Simulation summary

When Ti2PNCl2 (space group P-3m1) is calculated with r²SCAN, from the optical spectrum, the plasma frequency of the conduction electrons is 3.17 eV. Measurements on BaWO4 (I41/a) find a refractive index of 1.84. When scheelite-type barium tungsten oxide is calculated with HSE06, on the structure from r²SCAN, of the electrons alone, at long wavelengths, the HSE06 refractive index is 1.776 and the birefringence Δn calculated with HSE06 is 0.001. We ran r²SCAN on HfScN2 (space group R-3m) and found that its cell volume per atom is 11.5 A^3/atom. We ran r²SCAN on CaMgAl (space group Imma) and found that its solar absorptance of a flat surface is 30 %, its −ε′/ε″ (350 nm) is 0.66, its power reflection coefficient at 350 nm is 55 %, its daylight transmittance at a film thickness of 10 nm is 33 % and its ΔR between polarizations at 350 nm is 8 points.